DFT results

Ca2MnPt2 [Immm] | DFT-r2SCAN | largest atomic magnetic moment 4.08 μB | μ_0M_s 0.00 T | abs(P(E_F)) 0.00 % | energy advantage of parallel spin alignment over the best alternative arrangement -37 meV per magnetic atom
Si2(CN2)N2 [Aea2] | diffusion Monte Carlo on cohesion (with LDA's fixed nodes) | diffusion Monte Carlo cohesive energy 5.95 eV atom⁻¹
Ni2In-type Rb2S [P63/mmc] | DFT-r2SCAN | D_calc 3.44 g/cc | energy relative to competing phases 56 meV per atom | cohesive energy 2.64 eV atom⁻¹ [expt.: Rb2S (Fm-3m): density 2912 kg/m³ (298 K), cohesive energy 2.75 eV per atom (heats of formation)]
Mn2Ga3 [P4/m] | DFT-r2SCAN | bulk modulus B 91 GPa
rocksalt scandium antimonide | the RPA on the bulk modulus (on r²SCAN's orbitals) | bulk modulus in the random-phase approximation 73.3 GPa [expt.: bulk modulus 58 GPa (powder, synchrotron X-ray diffraction under pressure)]
K2Ag2SnSe4 [P2/c] | DFT-HSE06 | computed min. direct gap 1.79 eV
MgZnNiMnTi4O12 [P1] | DFT (HSE06) | bandgap of the HSE06 calculation used as input to G0W0 3.41 eV
Mn5O8 [C2/m] | DFT-HSE06 | computed energy band gap 2.66 eV